* Ba3P2O8 [R-3m, #166], +6.75% [1-100]/[11-20] shear strain: HISS calculated band gap 7.87 eV
* TiAgF6 [P-1, #2], (001) plane strained biaxially by +1.5%: HISS (remark: without LO-TO splitting) maximum zone-center phonon frequency (no LO-TO splitting) 686 cm-1
* NbV3Au3 [P6mm, #183]: LDA (remark: not the ground state; doubtful) calculated band gap 0.00 eV
* LiMgGaO3 [Imm2], on the lattice of LiMgInO3: DSH calculated band gap 5.31 eV
* Ba2V2Se2OF2 [I4/mmm, #139], under uniaxial strain of -1.5% in the [100] direction: r2SCAN (remark: not the ground state) magnetization M 0.67 μB per atom
* CuAgAl2Se2Te2 [P1, #1]: HISS atomic volume 25.9 Å^3/atom
* CdSe [P3221, #154]: r2SCAN+D3(BJ) E_f -0.67 eV/atom; vs observed: CdSe (P63mc): formation enthalpy -143 kJ/mol (298 K, experimental value quoted from handbooks)
* FeCo2Ga [Fm-3m, #225], +2.4% biaxial strain in (001), no Poisson relaxation: optB86b-vdW N(E) within ~0.2 eV of EF 0.303 states/eV per atom, average vF 5.672 10⁵ m/s, spin polarisation near the Fermi level 49.29 %, highest spin moment of any atom 2.761 μ_B, ΔE vs. the undeformed cell 16.91 meV per atom, average in-plane stress (tensile positive) 9.356 GPa
* Cu4Zn2Si2Se5S3 [P1]: PBEsol (remark: doubtful) average ε∞ 8.774, mean long-wavelength refractive index 2.962
* Co2WAl [P4/mmm, #123]: PBEsol θD from the mean sound velocity 518.9 K
* LiZrNO [P-6m2]: RPA@r2SCAN E_f -2.17 eV/atom
* H2HgNCl [Pmma, #51], under uniaxial strain of -0.5% in the [010] direction: MACE-MPA-0+D3(BJ) (machine-learned potential) atomic volume 15.6 Å^3/atom
* CaNiGeH [P4/nmm, #129]: r2SCAN atomic volume 15.3 Å^3/atom; vs observed: volume 15.56 Å³/atom (diffraction)
* Ba2Au4ZnGaIn2 [C222, #21], (001) plane strained biaxially by +2%: BEEF-vdW ΔE vs. the undeformed cell 2.428 meV per atom, average in-plane stress (tensile positive) 0.889 GPa
* YNi2GeAs [I4mm, #107]: PBEsol N(E) within ~0.2 eV of EF 0.455 states/eV per atom, modulus of rigidity (Hill average) 58.13 GPa, modulus of elasticity (Hill average) 152.2 GPa, second-order elastic constant C11 213.7 GPa, second-order elastic constant C12 66.20 GPa, second-order elastic constant C13 108.5 GPa
* MgBe2Se3 [Cc, #9]: PBEsol E_f -0.90 eV/atom
* BaSr4N2Te2 [C2/m, #12]: r2SCAN+D3(BJ) minimum optical phonon frequency ω_min at the Γ point (imaginary modes negative) 53.88 cm-1
* Mn3Mo [Immm, #71], (001) plane strained biaxially by -2.4%: PBEsol longest Mo–X distance (X = first-shell neighbor) 2.982 Å, strain perpendicular to the (001) plane 2.509 %
* In3Al2P3N2 [R3m, #160]: PBEsol (remark: without LO-TO splitting) maximum zone-center phonon frequency (no LO-TO splitting) 674 cm-1
* Cu2AlGaCl8 [C2]: HSE06 atomic volume 28.1 Å^3/atom
* ordered Ga1.5Al0.5PN [Amm2, #38]: PET-OMat-S (machine-learned potential) E_f -0.38 eV/atom
* Sc4In2YN7 [R3m, #160]: PET-MAD-S 1.6+D3(BJ) (machine-learned potential) (remark: without LO-TO splitting) maximum zone-center phonon frequency (no LO-TO splitting) 660 cm-1
* zinc-blende BeSe [F-43m, #216], (001) plane strained biaxially by +3%: r2SCAN crystal density 4.093 g/cm^3, mean NN distance 2.265 Å, distance from beryllium to the closest atom in its first coordination shell 2.265 Å, longest Be–X distance (X = first-shell neighbor) 2.265 Å, strain perpendicular to the (001) plane -2.447 %; vs observed: unstrained BeSe (zincblende, F-43m): density 4.32 g/cm³ (calculated (X-ray) density)
* ordered Mg0.2Zn0.8S0.6Te0.4 [I-4m2, #119]: r2SCAN crystal density 4.466 g/cm^3, mean NN distance 2.460 Å, a-axis lattice constant 4.066 Å, length of lattice vector c 28.66 Å, ⟨d⟩ from the Zn site to its 4 NNs 2.436 Å
* NaLiAg2HfS4 [P-42m, #111]: r2SCAN a-axis lattice constant 6.047 Å, length of lattice vector c 6.109 Å, crystal density 4.107 g/cm^3, mean NN distance 2.502 Å, distance from hafnium to the closest atom in its first coordination shell 2.395 Å, longest Hf–X distance (X = first-shell neighbor) 2.395 Å
* ordered Hf0.5Zr0.25Ti0.25N [Pmmm, #47]: HSE06 calculated band gap 0.00 eV
* NaAcSbH [P-6m2, #187], under uniaxial strain of +2% in the [0001] direction: HSE06 atomic volume 23.9 Å^3/atom
* Ga4NP2Sb [P-4m2, #115]: HSE06 (remark: without LO-TO splitting) maximum zone-center phonon frequency (no LO-TO splitting) 450 cm-1
* MoRh2Zn [I4/mmm]: PBEsol θD from the mean sound velocity 387.9 K
* Ba2AgAu4Bi3 [P-4m2]: rev-vdW-DF2 (remark: without LO-TO splitting) maximum zone-center phonon frequency (no LO-TO splitting) 126 cm-1
* diamond-cubic Ge [Fd-3m], at 3 GPa: r2SCAN+D3(BJ) calculated band gap 0.60 eV
* ordered In0.4Ga0.4Al0.2N [R3m, #160]: PET-OMat-S (machine-learned potential) B0 145 GPa